Simulation summary

When Al substituting for Si (next to 3 Nb, 9 Si and 2 Ta) in Ta2NbSi6 (space group C222) (4.17% Al) is calculated with DFT-r2SCAN, the lattice constant a is 4.789 Å, the lattice constant b is 8.297 Å, the lattice constant c is 6.586 Å, the mean distance from the doped site to its 14 nearest neighbours is 2.857 Å and the change in volume per atom is 0.495 %.
We ran PBE+D3(BJ) on BeSiCTe (space group R3m) and found that its lattice constant a is 3.430 Å, its lattice constant c is 18.83 Å, its density is 4.588 g/cm³, its mean distance to the nearest neighbour is 2.020 Å and its mean spacing of the layers is 6.276 Å.
We ran revPBE on a (110) slab of D1a WNi4 (d_slab = 12.0 Å) and found that its density of states within about 0.2 eV of the Fermi level is 0.984 states/eV per atom.
We ran PET-OMat-S (machine-learned potential) on C3 N5 Zr8 (space group Cm, #8) and found that its energy of formation is -1.52 eV per atom.
When a neutral C vacancy (next to 3 Ta and 3 Zr) in ZrTa2C3 (space group P-3m1) (24-atom cell) is calculated with r2SCAN+SOC, the density of states within about 0.4 eV of the Fermi level is 0.295 states/eV per atom.
We ran rev-vdW-DF2 on a two-dimensional (2D) nanosheet of ordered W0.5Mo0.5O3 (space group Amm2, #38) (2-layer-thick film) (remark: doubtful) and found that its work function is 8.91 eV.
When HfSiC2 (space group R3m) is calculated with PET-MAD-S 1.6 (machine-learned potential) (remark: without LO-TO splitting), the top optical phonon is 808 cm⁻¹.
When Al1 As1 Ga2 Sb2 (space group Cmc21, #36) is calculated with PBEsol+D3(BJ), the theoretical gap between filled and empty levels is 0.098 eV.
We ran DFT-r2SCAN on α-Ta2C (space group P-3m1, #164) and found that its volume is 13.8 Å³ per atom. Experimentally, it has a volume of 13.77 Å³/atom (293 K, diffraction).
When a nitrogen substitutional on germanium (N_Ge) in Ge1 Si5 (space group P2/m, #10) (1-in-4 replacement) is calculated with DFT-r2SCAN (remark: doubtful), the net spin moment of the cell is 0.111 μB and the largest spin moment on one atom is 0.034 μB.
We ran DFT-PBE on a neutral P interstitial in Ru2PSb (space group Pmn21) (32-atom cell, from the pure elements) and found that its defect formation energy is 1.71 eV.
We ran MACE-MPA-0 (machine-learned potential) on ScNbO4 (space group I41/a) and found that its volume is 11.4 Å³ per atom.
When a (100) slab of As1 Be1 Li1 (space group P4/nmm, #129) (d_slab = 7.5 Å) is calculated with DFT-PBE, the theoretical band gap is 1.27 eV.
We ran HSE06+D3(BJ) on ordered Si0.75Ge0.25O2 (space group C2, #5) and found that its theoretical band gap is 6.84 eV.
We ran PET-MAD-S 1.6 (machine-learned potential) on a (110) slab of C1 N1 Ta1 Zr1 (space group P4/mmm, #123) (d_slab = 4.5 Å) and found that its surface energy is 1.63 J/m².
We ran DFT-r2SCAN on C5 Ge1 Si3 Sn1 (space group C2221, #20) and found that its mean distance from Ge to its 4 nearest neighbours is 1.987 Å.
When a (100) thin film of Ge1 Hf1 Si3 Ti1 (around 9 Å in thickness, indices relative to the ordered structure's axes) is calculated with DFT-PBEsol, the lattice constant a is 5.029 Å, the lattice constant b is 8.435 Å, the mean distance to the nearest neighbour is 2.561 Å and the height between the outermost atoms is 6.458 Å.
When the (11-20) surface of rhombohedral CsGeCl3 (space group R3m) (7.7 Å film) is calculated with DFT-r2SCAN, the surface energy is 0.08 J/m².
We ran DFT-r2SCAN on Mg3 P2 (space group Pn-3m, #224) and found that its volume is 21.4 Å³ per atom. Experiment gives it a volume of 20.75 Å³/atom (diffraction).
When ordered Hf0.5Zr0.5O2 (space group P21, #4) is calculated with HSE06@PBE, the theoretical widest gap near the Fermi level is 5.680 eV and the theoretical gap between filled and empty levels is 5.680 eV.
We ran optB88-vdW on the (100) surface of HfNF (space group Pmn21) (5.0 Å film) and found that its electron affinity is 3.54 eV.
When RbZnBr3 (space group P63/mmc) is calculated with DFT-PBEsol, the energy of formation is -1.34 eV per atom.
When a neutral W vacancy in TaWS4 (space group P-6m2) (24-atom cell, from the pure elements) is calculated with r2SCAN+rVV10 (remark: doubtful: it includes the strain energy of another functional's geometry), the defect formation energy is 6.45 eV.
When Al1 As6 Ga5 (space group P31m, #157) is calculated with DFT-HSE06, the theoretical band gap is 1.26 eV.